DFT results

Cu3GeSr [P4/nmm] by r2SCAN => electrons per atom (filled shells, Cu 3d) 9.8, band centre from the Fermi level (filled shells, Cu 3d) -3.22 eV, electrons per atom (filled shells, Ge 4s) 1.6, band centre from the Fermi level (filled shells, Ge 4s) -9.10 eV, electrons per atom (filled shells, Ge 4p) 3.7, band centre from the Fermi level (filled shells, Ge 4p) -3.28 eV
As2CaNi [P4/nmm] by r2SCAN => calculated band gap 0.0 eV
Bi17W3O34 [P1] by r2SCAN+U shifted to the HSE06 gap => refractive index at 589 nm (at 17° from a) 2.58, refractive index at 589 nm (perpendicular to the ac plane) 2.61, refractive index at 589 nm (at 32° from c) 2.67
AuGa2Zn6 [Immm] by r2SCAN => interband ε2 (0.5 eV) 116, interband ε2 (0.75 eV) 57, interband ε2 (1 eV) 43, interband ε2 (1.25 eV) 28, interband ε2 (1.5 eV) 20, interband ε2 (2 eV) 14
CaC2-III [C2/m] by HSE06 => calculated least direct gap 4.14 eV, calculated band gap with spin-orbit coupling 3.59 eV
B3O9RbZn4 [P2/c] by HSE06 => calculated least direct gap 4.79 eV, calculated band gap with spin-orbit coupling 4.77 eV
NbNiO6Sr2 [I4/m] by r2SCAN+U => resistivity times mean free path along worst axis 72.6 ×10⁻¹⁶ Ω m², spin polarisation of current 100 %
CrOPSi [P4/nmm] by r2SCAN => formation energy -0.7 eV/atom
Co6CuGa5 [Immm] by r2SCAN => bulk modulus 159 GPa
strontium cobaltate (SrCoO3) [C2/c] by r2SCAN+U => magnetic moment 0.0 μB/atom [experiment: SrCoO3 (cubic perovskite, Pm-3m): saturation moment per atom 0.5 μB]
C26H20N2O2S4 [P-1] by r2SCAN+rVV10 => elastic constant (C45) -1.5 GPa, elastic constant (C46) -0.7 GPa, elastic constant (C56) -0.9 GPa
CaNiRh2C [P4/mmm] by r2SCAN => electrons per atom (filled shells, Ni 3d) 8.8, band centre from the Fermi level (filled shells, Ni 3d) -1.86 eV, electrons per atom (filled shells, Rh 4d) 8.3, band centre from the Fermi level (filled shells, Rh 4d) -2.65 eV, electrons per atom (filled shells, C 2p) 3.3, band centre from the Fermi level (filled shells, C 2p) -5.57 eV
Co2Hf3Zn [P4/mmm] by r2SCAN => resistivity times mean free path along worst axis 165 ×10⁻¹⁶ Ω m²
Bi2Pd5Sb2 [C2/m] by r2SCAN => states at the Fermi level per eV per atom of its element (Pd 4d) 0.25, states at the Fermi level per eV per atom of its element (Bi 6s) 0.039, states at the Fermi level per eV per atom of its element (Bi 6p) 0.51, states at the Fermi level per eV per atom of its element (Sb 5s) 0.10, states at the Fermi level per eV per atom of its element (Sb 5p) 0.46
MgAg2Al [P4/mmm] by r2SCAN => interband ε2 (3 eV) 9.3, interband ε2 (5 eV) 1.9
Ag2BaIn9 [P6/mmm] by r2SCAN => volume 27 Å³/atom
CsGdTe4 [P4/nbm] by r2SCAN+rVV10 => electron effective mass 0.77 m_e
IrPt3Sc2Sn4 [P-4m2] by r2SCAN => unscreened plasma energy of free electrons 3.71 eV, least unscreened plasma energy over polarisations 3.58 eV, lowest plasmon 14.70 eV, sunlight absorbed by an opaque piece 44 %, daylight through a 10 nm film 22 %, width of hyperbolic range 0.00 eV
CuAu3Al2 [C2/m] by r2SCAN => volume 16 Å³/atom
AgSrZn [Imm2] by r2SCAN => volume 25 Å³/atom
RbNpF5 [C2/c] by r2SCAN+U => volume 24 Å³/atom
InTi5 [P-62m] by r2SCAN => plasma frequency 2.54 eV, rms Fermi velocity 2.44 ×10⁵ m/s, resistivity times mean free path 19.3 ×10⁻¹⁶ Ω m², lowest plasma frequency 2.33 eV, highest plasma frequency 2.92 eV, resistivity times mean free path along best axis 15.9 ×10⁻¹⁶ Ω m²
Mg(H2SO4)2(HSO4)2 [P21/c] by r2SCAN+rVV10 => gap slope with pressure 107 meV/GPa, calculated gap slope with log volume -2.19 eV, calculated least direct gap slope with log volume -2.19 eV, hydrostatic bulk modulus 20.4 GPa
half-Heusler GaPtTa by HSE06 => calculated band gap 1.6 eV
Au9Pd4Sc11 [Cmmm] by r2SCAN => mean Bader charge (Sc) 1.64 e, mean Bader charge (Pd) -1.21 e, mean Bader charge (Au) -1.46 e
MnRhRuTa [F-43m] by r2SCAN => magnetisation 0.96 T, spin polarisation at Fermi level -13 %
C12H16Br4CuN2 [P-1] by r2SCAN+rVV10 shifted to the HSE06 gap => calculated onset above band gap 0.02 eV, onset of direct absorption at 10 per μm 2.92 eV, direct absorption at 589 nm 0.00 per μm, efficiency of an ideal solar cell 0.5 μm thick by direct absorption 11.6 %
CrMo2Si [Ama2] by r2SCAN => resistivity times mean free path along worst axis 11.5 ×10⁻¹⁶ Ω m²
CuRhZr [Cmcm] by r2SCAN => volume 16 Å³/atom
GaGePd6Sr2 [C2/m] by r2SCAN => electrons per atom (filled shells, Ge 4s) 1.4, band centre from the Fermi level (filled shells, Ge 4s) -9.32 eV, electrons per atom (filled shells, Ge 4p) 2.9, band centre from the Fermi level (filled shells, Ge 4p) -3.38 eV
calcium borohydride diammoniate (Ca(NH3)2(BH4)2) [Pbcn] by r2SCAN+rVV10 => bulk modulus 21 GPa
Al6AuCuLa2 [P4mm] by r2SCAN (remark: metallic, and in good metals electrons carry most of the heat) => bulk over shear modulus 1.58, longitudinal sound speed 5.33 km/s, transverse sound speed 3.12 km/s, mean sound speed 3.46 km/s, Debye temperature 378 K, minimum lattice thermal conductivity 0.87 W/(m K)